Calculated properties

chalcopyrite copper aluminium disulphide, +0.5% isotropic strain within the (001) plane
functional: DFT-HSE06
theoretical bandgap: 3.2 eV
measured: unstrained CuAlS2 (I-42d): band gap = 3.49 eV (300 K, optical)

CdZn3S4 (I-42m)
functional: DFT-HSE06
theoretical bandgap: 2.9 eV
measured: Cd0.25Zn0.75S (alloy, P63mc): band gap = 3.2 eV (film, optical absorption)

ZnSnGePAs (P1), -1% isotropic strain within the (001) plane
functional: optB88-vdW
theoretical bandgap: 0.0 eV

CBr3F3Ge (C2/m)
functional: optB88-vdW
theoretical bandgap: 3.4 eV

C20H12N4S4 (C2/c), under 3 GPa pressure
functional: GW (G0W0@r²SCAN)
theoretical bandgap: 2.5 eV

Cu4Ga2N (I4_1/amd)
functional: DFT-r2SCAN
theoretical bandgap: 0.0 eV

ZnAl4As4S (R3m), -1.2% isotropic strain within the (0001) plane
functional: TASK
theoretical bandgap: 2.3 eV

Ga2AlB2As5 (Imm2)
functional: DFT-r2SCAN
theoretical bandgap: 0.8 eV